Computed values

formula; space group; system; method; remark; result; observed
Sc₄Ru₂NiGa; R3̄m; neutral Sc antisite on the Ni site, 32 atoms per supercell; vdW-DF3-opt1; -; average DOS within approximately ±0.4 eV of the Fermi level 0.676 states/eV per atom; -
MgHg₃Te₄; Pmn2₁; neutral Te vacancy (site 1 of 3), 32-atom cell, chemical potentials of the pure elements; PET-OMat-S (machine-learned potential); -; ΔE_f 1.3 eV; -
AuGeP₂; I4̄2d; neutral P vacancy, 32-atom cell, chemical potentials of the pure elements; r2SCAN; -; ΔE_f 1.2 eV; -
(100) tetragonal CsAgCl₂ surface; -; 12.4 Å thick layer; HSE06; -; EA 2.4 eV; -
Hf₂Ta₄NbC₇; I4mm; -; LDA; doubtful: it includes the strain energy of another functional's geometry; E_f -0.8 eV atom⁻¹; -
H₆InGaN₂F₆; Cm; -; r2SCAN; -; m_e* 0.55 m_0; -
Cu₂CdSiS₃Se; Cm; -; PBEsol; -; atomic volume 19 Å3/atom; -
Hf₂ZrNi₃PdAs₄; Cm; -; r2SCAN; -; m_e* 0.62 m_0; -
(010) HfTiNiSi₃ surface; Amm2; 5.6 Å thick layer; PBEsol; -; average DOS within approximately ±0.2 eV of the Fermi level 1.006 states/eV per atom; -
Ba3SiO5; I4/mcm; -; HSE06; -; "computed width of the largest electronic gap close to E_F 5.014 eV; computed energy separation between the highest filled and lowest empty states 5.014 eV"; -
Cd₅ZnS₆; R3; neutral Cd vacancy (site 3 of 3), 24-atom cell, chemical potentials of the pure elements; r2SCAN; -; ΔE_f 4.5 eV; -
TiMo₃Se₈; Pmm2; P on the Se site (site 3 of 4), 1 of 16 replaced; LDA; -; average DOS within approximately ±0.4 eV of the Fermi level 0.480 states/eV per atom; -
(101̄0) Ra₂SrPo₃ surface; P3̄m1; 8.7 Å thick layer; TM; -; ionization potential 4.2 eV; -
Fe₄PtNi; -; thin (110)-oriented layer, around 8 Å in thickness, indices relative to the ordered structure's axes; r2SCAN; -; electron work function 5.0 eV; -
In₂AlP₃; C222; neutral P self-interstitial, 24-atom cell, chemical potentials of the pure elements; MS2; doubtful: it includes the strain energy of another functional's geometry; ΔE_f 3.2 eV; -
Hf₃Rh₂CuGaAl₂; Cm; neutral Rh vacancy, 27-atom cell, chemical potentials of the pure elements; r²SCAN+SOC; doubtful: it includes the strain energy of another functional's geometry; ΔE_f 2.9 eV; -
Hf2Te; -; (100) film, about 8 Å thick, with Ti for the outermost Hf; HISS; doubtful: this k-mesh is coarse for a metal; electron work function 3.7 eV; -
In3Ga2N5; I-4m2; Cd substituting for In (site 2 of 2), 1 in 15; HSE06; doubtful: a missing or small moment may come from starting with too little spin, or none; "computed width of the largest electronic gap close to E_F 0.935 eV; computed energy separation between the highest filled and lowest empty states 0.000 eV"; -
Mn₂Ga₅; -; thin (100)-oriented layer, ~9 Å thick; PBEsol; -; magnetic moment per atom 0.7 μ_B/atom; -
(110) Ga₂V₂O₇ surface; C2/m; 14.6 Å thick layer; r2SCAN; -; largest on-site spin moment 1.309 Bohr magnetons; -
η-trimanganese dinitride; I4/mmm; -; r2SCAN; not the ground state; atomic volume 10 Å3/atom; -
Sb₄Te₃; C2/m; As on the Sb site (site 4 of 4), 1 of 24 replaced; HSE06+D3(BJ); -; energy of substitution 0.4 eV; -
(100) Ba₂PtPd surface; P2₁/m; 17.1 Å thick layer; WC; doubtful: it includes the strain energy of another functional's geometry; surface energy per unit area 0.8 J/m2; -
TiZr₈; P6/mmm; -; PBEsol; -; average DOS within approximately ±0.4 eV of the Fermi level 1.101 states/eV per atom; -
Au₃Ag₇In₂; P3m1; Pb on the Ag site (site 1 of 7), 1 of 28 replaced; PBEsol; -; energy of substitution 0.3 eV; -
MgCu₂SiS₂Se₂; Fmm2; -; r²SCAN+SOC; -; computed band gap E_g 1.7 eV; -
Ti3Zn2Ga; P4/mmm; (110) surface, 7.9 Å film; r2SCAN; -; electron work function 4.0 eV; -
(110) Ti₄CO surface; I4₁md; 7.4 Å thick layer; r²SCAN+D3(BJ); -; electron work function 3.3 eV; -
PtCu3; P63/mmc; -; TM; doubtful: it includes the strain energy of another functional's geometry; E_f -0.1 eV atom⁻¹; PtCu3 (Pm-3m): formation enthalpy = -43.2 kJ/mol
Ti₂V₂GeSi; P4mm; -; r2SCAN; -; "a-axis length 3.548 Å; lattice parameter c 6.986 Å"; -
(110) Nb₂Ru₃Al surface; P4/mmm; 8.7 Å thick layer; r²SCAN+SOC; doubtful; average DOS within approximately ±0.2 eV of the Fermi level 0.478 states/eV per atom; -
CdHg₂Zn₂S₅; R3m; -; PBEsol; -; bulk elastic modulus 65 GPa; -